First-principles data

Within PET-OMAD-S (machine-learned potential), ZrMo5N6 [C2/m, #12] (biaxially strained by +3% in the (010) plane) is found to have an average volume per atom of 10.5 Å³ per atom. tetragonal SrZrO3 (-3% axial strain in the [110] direction) was studied in DFT (PBE), where its average volume per atom equals 13.9 Å³ per atom. Measurements on unstrained SrZrO3 (Pnma) find a volume of 13.79 Å³/atom (diffraction). Within EAM (force field), CoNi2Cu2 [R3m, #160] (biaxially strained by +0.5% in the (0001) plane) is found to have an average volume per atom of 11.4 Å³ per atom. Within DFT-LDA, Tl2VCS [P-6m2, #187] (non-spin-polarized) is found to have an average volume per atom of 18.7 Å³ per atom. GeTi3O8 [P312, #149] was studied in PET-OMat-S+D3(BJ) (machine-learned potential), where its average volume per atom equals 22.1 Å³ per atom. Within DFT (PBEsol), Ag4PdCuSn2 [Pm] (-1.5% biaxial strain in the (001) plane) is found to have an average volume per atom of 16.8 Å³ per atom. Within DFT (PBE), ordered Sn0.25Si0.75 [P-4m2, #115] is found to have an average volume per atom of 23.9 Å³ per atom. Within PET-OMat-S (machine-learned potential), cubic double perovskite Sr2NiMoO6 (under 4.5 GPa) is found to have an average volume per atom of 12.2 Å³ per atom. When Sr2NiMoO6 (I4/m) at ambient pressure is measured, the volume is 12.16 Å³/atom (diffraction). Ir3NiSi4 [R3, #146] was studied in DFT (PBEsol), where its average volume per atom equals 12.8 Å³ per atom. Within LAK, ordered HfSn0.5Si0.5O4 [I-4m2, #119] (biaxially strained by -3% in the (001) plane) is found to have an average volume per atom of 11.6 Å³ per atom. Within DFT (PBE), ordered In0.5Ga0.5BN2 [P-42m, #111] is found to have an average volume per atom of 9.4 Å³ per atom. Within DFT-LDA, tetragonal Ru2Ge3 (biaxially strained by -0.75% in the (001) plane) is found to have an average volume per atom of 14.7 Å³ per atom. When unstrained Ru2Ge3 (P-4c2) is measured, the volume is 14.76 Å³/atom (diffraction).